Computed values

When scheelite-type LuVO4 (-3.6% biaxial strain parallel to (110)) is calculated with PBEsol, the V/N is 11 Å^3/atom. As measured, unstrained LuVO4 (I41/amd) has a volume of 12.80 Å³/atom (298 K, diffraction).
We ran BEEF-vdW on NbSn2S4Se2 (space group P3m1) and found that its V/N is 25 Å^3/atom.
When LaBi3Mo4N12 (space group C2) is calculated with vdW-DF3-opt2, the V/N is 16 Å^3/atom.
We ran PBEsol on Ba4YSbSe8 (space group Cmmm) and found that its V/N is 32 Å^3/atom.
We ran r2SCAN on PdPt3Si4 (space group Cc) and found that its V/N is 15 Å^3/atom.
We ran r2SCAN on In5N4P (space group R3m) (uniaxial strain ∥ [11-20]: +1%) and found that its V/N is 17 Å^3/atom.
We ran LDA on MgCuInTe3 (space group Cm) and found that its V/N is 30 Å^3/atom.
We ran PBEsol on TaMoRh2 (space group P4/mmm) (under 5 GPa pressure) and found that its V/N is 15 Å^3/atom.